Calculated properties

With PET-OMAD-S (machine-learned potential), we obtain for Ge₃Si₂C (Cm, No. 8) a lowest optical phonon at the zone centre (negative if imaginary) of 44.65 cm⁻¹. Calculations on CaLa2S4 (I-42d) (+1% biaxial strain in the (001) plane) with PBEsol yield a static dielectric constant of 20.7. With LAK, we obtain for L12 Ni₃Fe (biaxial ε∥ = +1%, (001) plane) a net magnetic moment of 1.40 μB per atom. Measurements on unstrained Ni3Fe (Cu3Au type, Pm-3m) find a saturation moment per atom of 1.2 μB (ordered, approximate). With SCAN, we obtain for Ca2TiCrO6 (P4/mmm) a net magnetic moment of 0.20 μB per atom. With PET-OMAD-S (machine-learned potential), we obtain for Ag3In2CoO6 (C2/m) a lowest optical phonon at the zone centre (negative if imaginary) of 50.94 cm⁻¹. Calculations on antifluorite Li₂Te with PBE yield a volume of 23.0 Å³ per atom. Experiment gives it a volume of 22.93 Å³/atom (diffraction). Calculations on LiGa₃ (Pm3̄m, No. 221) with WC (remark: doubtful) yield a mean Fermi velocity of 12.14 10⁵ m/s. Calculations on HfPtS₂Se₂ (P2/m, No. 10) with LDA (remark: doubtful: the gap is so narrow that the bands may be crossed or inverted) yield a theoretical band gap of 0.14 eV. Calculations on K6ZnSe4 (P63mc) (at 0.5 GPa) with PBE yield a volume of 32.6 Å³ per atom. Calculations on Al4SbP3 (P-43m) (+1% uniaxial strain along [001]) with PBEsol yield a theoretical band gap of 0.45 eV. With r²SCAN, we obtain for W₃Mo₂Si₁₀ (Fmmm, No. 69) (+4.5% strain along [100], no Poisson relaxation) a density of states within about 0.4 eV of the Fermi level of 0.101 states/eV per atom. Calculations on Na₂CdSe₂O₆ (R3̄m, No. 166) with MACE-MPA-0 (machine-learned potential) yield a volume of 15.5 Å³ per atom. Calculations on Zn₂SSe (P4̄m2, No. 115) with PET-OMat-S+D3(BJ) (machine-learned potential) yield a volume of 21.0 Å³ per atom. Calculations on Ba2OsGaO6 (Fm-3m) (on the lattice of Sr2OsGaO6) with r2SCAN+D3(BJ) yield a largest spin moment on one atom of 1.308 μB. Calculations on BaHfSn₂O₇ (Imma, No. 74) with PBEsol yield a volume of 13.3 Å³ per atom. With PBEsol, we obtain for tetragonal HfO₂ a lattice constant a of 3.552 Å, a lattice constant c of 5.131 Å, a density of 10.80 g/cm³, a mean distance to the nearest neighbour of 2.058 Å, a shortest distance from O to its first shell of neighbours of 2.058 Å and a longest distance from O to its first shell of neighbours of 2.565 Å. When HfO2 (phase not stated) is measured, the density is 10.2 g/cm³.